Simulation summary

Sc₂O₂(SO₄) (I222)
functional: DFT-r2SCAN
minimum direct band gap in r2SCAN (starting point of the model): 4.62 eV

CaMnS₂ (R3̄m)
functional: DFT-r2SCAN
crystal density: 3.27 g/cc
energy relative to competing phases: 67 meV per atom
cohesive energy (E_coh): 4.53 eV atom⁻¹

Rb3K5Be8O12 (Pm), compare: mixture
functional: DFT-PBEsol
volume V from the PBE functional revised for solids (PBEsol): 14.80 A^3/atom
PBEsol formation enthalpy ΔHf at 0 K: -2.139 eV atom⁻¹

PdPt₃Se₄ (Cmmm)
functional: r2SCAN+rVV10
net spin moment: 0.00 Bohr magnetons per atom

Ba₂Ir₃Cd (R3̄m)
functional: DFT-r2SCAN
net spin moment: 0.00 Bohr magnetons per atom

CsRbMnF₆ (F4̄3m)
functional: r2SCAN+U
remark: the magnetic order is undecided
net spin moment: 0.33 Bohr magnetons per atom

K2CuFeF6 (Fm-3m)
functional: DFT-r2SCAN
atomic volume: 13.7 A^3/atom

Li3In (R-3m)
functional: DFT-PBE
calculated Eg: 0.00 eV

Au₅SeS₂ (C2/m)
functional: r2SCAN+D4
ΔHf: -0.06 eV atom⁻¹

UMn₄P₂ (P4₂/mnm)
functional: DFT-r2SCAN
crystal density: 8.19 g/cc
energy relative to competing phases: -20 meV per atom
cohesive energy (E_coh): 4.24 eV atom⁻¹
density of states at the Fermi level: 0.70 per eV per atom

Cu₂TiI₂Cl₃ (Cmcm)
functional: r2SCAN+rVV10
crystal density: 4.36 g/cc
energy relative to competing phases: 24 meV per atom
cohesive energy (E_coh): 3.57 eV atom⁻¹

Li8Sb2O8(O2) (Pc)
functional: DFT-r2SCAN
ΔHf: -1.91 eV atom⁻¹

Tl₃ZnCl₅ (Fm3̄m)
functional: r2SCAN+rVV10
crystal density: 4.75 g/cc
energy relative to competing phases: 78 meV per atom
cohesive energy (E_coh): 2.94 eV atom⁻¹

Mn₂AlTe₄ (I4̄)
functional: DFT-r2SCAN
ΔHf: -0.47 eV atom⁻¹

NbNI (P4/nmm)
functional: r2SCAN+rVV10
net spin moment: 0.00 Bohr magnetons per atom

LaIr2P2 (P4/nmm)
functional: DFT-r2SCAN
bulk elastic modulus: 186 GPa

TaV6Ge6 (P6/mmm)
functional: DFT-r2SCAN
crystal density: 7.98 g/cc
energy relative to competing phases: 9 meV per atom
cohesive energy (E_coh): 4.91 eV atom⁻¹
density of states at the Fermi level: 0.57 per eV per atom

CaCrO(AsO₄) (C2/c)
functional: r2SCAN+U
atomic volume: 11.9 A^3/atom

Pd6Ga2Si (P-62m)
functional: DFT-PBE
net spin moment: 0.00 Bohr magnetons per atom

LuThNbO₆ (Imm2)
functional: DD-r2SCANH with spin-orbit coupling
excess of the smallest direct bandgap over the fundamental bandgap at the DD-r2SCANH level: 0.19 eV

Na₂CuCdF₇ (Imma)
functional: DFT-r2SCAN
crystal density: 4.11 g/cc
energy relative to competing phases: 17 meV per atom
cohesive energy (E_coh): 3.61 eV atom⁻¹

OsSeS (P2₁3)
functional: DFT-PBE
ΔHf: -0.25 eV atom⁻¹

NaMn₂O₄ (C2/c)
functional: DFT-r2SCAN
crystal density: 4.25 g/cc
cohesive energy (E_coh): 4.72 eV atom⁻¹

Nb₅Ir₅Ga₃As₂ (I4̄m2)
functional: DFT-r2SCAN
crystal density: 11.00 g/cc
energy relative to competing phases: 34 meV per atom
cohesive energy (E_coh): 6.13 eV atom⁻¹
density of states at the Fermi level: 0.63 per eV per atom

WMoF₆ (Fm3̄m)
functional: DFT-r2SCAN
crystal density: 4.79 g/cc
energy relative to competing phases: 181 meV per atom
cohesive energy (E_coh): 4.74 eV atom⁻¹

ZrTaOs₂ (Pm3̄m)
functional: DFT-r2SCAN
ΔHf: -0.43 eV atom⁻¹

LuCo₂Ge₂ (I4/mmm)
functional: DFT-PBE
net spin moment: 0.00 Bohr magnetons per atom

K2Pd3Te4 (Fmmm)
functional: DFT-HSE06
calculated Eg^dir: 1.03 eV

Ba2CaWO6 (I4/m)
functional: DFT-HSE06
calculated Eg^dir: 4.37 eV
experiment: band gap 3.6 eV (powder, diffuse reflectance)

LiMgMn₃O₁₂ (R3), nonmagnetic calculation
functional: DFT-PBE
calculated Eg^dir: 1.84 eV

LaU₂Sb₃S₃ (P4/nmm)
functional: DFT-r2SCAN
calculated Eg: 0.00 eV

LiFe₃O₂F₆ (P4̄2₁m)
functional: r2SCAN+U
max. atomic moment: 4.03 μB
magnetisation μ0M: 0.00 T
ferromagnetic stabilization energy relative to the lowest competing magnetic order: -150 meV per magnetic atom